Crystal & Space group & System & Theory & Result & experiment \\
\hline
InGa2AlP4 & Pm & +1.5% biaxial strain in the (010) plane & DFT (PBEsol) & volume 22.2 Å³/atom & - \\
HfTaSi2 & P4/mmm, #123 & - & MACE-MPA-0 (machine-learned potential) & bulk modulus 130 GPa & - \\
Sb2SSeTe & R3m & - & hybrid DFT (HSE06) & calculated smallest direct gap 0.829 eV & - \\
Cu3Cl2Br & I4/mmm & - & GFN1-xTB (tight binding) & calculated smallest direct gap 1.634 eV & - \\
diamond (C) & - & -1.5% uniaxial strain along [110] & r²SCAN+D3(BJ) & volume 5.5 Å³/atom & unstrained C (Fd-3m): volume 5.67 Å³/atom (323 K, diffraction) \\
Hf3P2S3 & P-62m, #189 & - & DFT (PBE) & density 7.410 g/cm³; mean distance to the nearest neighbour 2.563 Å; lattice constant a 7.097 Å; lattice constant c 3.563 Å; mean distance from the P site to its 6 nearest neighbours 2.804 Å & - \\
Ta3Mo3ZnGe & R3, #146 & - & PET-OMAD-S (machine-learned potential) & bulk modulus 204 GPa & - \\
TaNb2CN2 & C2, #5 & +3.6% biaxial strain in the (100) plane & DFT (LDA) & energy relative to the unstrained cell 51.22 meV/atom; mean in-plane stress, positive in tension 20.02 GPa & - \\
PbGe2Se3 & P-3m1 & - & PET-MAD-S 1.6 (machine-learned potential) & shear modulus (Hill average) 32.20 GPa; Young's modulus (Hill average) 80.92 GPa; elastic constant C11 96.06 GPa; elastic constant C12 27.69 GPa; elastic constant C13 41.81 GPa; elastic constant C33 83.91 GPa & - \\
K2ZrWO6 & P4/mmm, #123 & at 6 GPa & DFT (r2SCAN) & volume 12.9 Å³/atom & - \\
CdO & Fm-3m & - & MACE-MPA-0 (machine-learned potential) & shear modulus (Hill average) 42.15 GPa; Young's modulus (Hill average) 113.5 GPa; elastic constant C11 179.1 GPa; elastic constant C12 94.88 GPa; elastic constant C44 42.17 GPa; Poisson's ratio (Hill average) 0.346 & - \\
AlB2-type TaB2 & P6/mmm, #191 & +1.5% biaxial strain in the (0001) plane & DFT (LDA) & volume 9.0 Å³/atom & unstrained TaB2 (P6/mmm): volume 8.90 Å³/atom (diffraction) \\
MgSiN2 & R3m, #160 & +3% biaxial strain in the (0001) plane & DFT (LDA) & calculated band gap 1.50 eV & unstrained MgSiN2 (wurtzite-type superstructure, orthorhombic, Pna21): band gap 5.6 eV (powder, X-ray absorption and emission spectroscopy) \\
HfZrO4 & P-4m2, #115 & -0.8% uniaxial strain along [110] & DFT (PBE) & lattice constant a 3.595 Å; lattice constant c 5.262 Å; density 8.150 g/cm³; mean distance to the nearest neighbour 2.069 Å; shortest distance from O to its first shell of neighbours 2.063 Å; longest distance from O to its first shell of neighbours 2.074 Å & - \\
Pb3HfZr2O9 & P3m1, #156 & -1.5% biaxial strain in the (0001) plane & SevenNet-l3i5 (machine-learned potential) & energy relative to the unstrained cell 5.138 meV/atom; mean in-plane stress, positive in tension -3.672 GPa & - \\
In5PAs4 & I-4 & -1% biaxial strain in the (001) plane & r²SCAN+D3(BJ)-ATM & volume 27.3 Å³/atom & - \\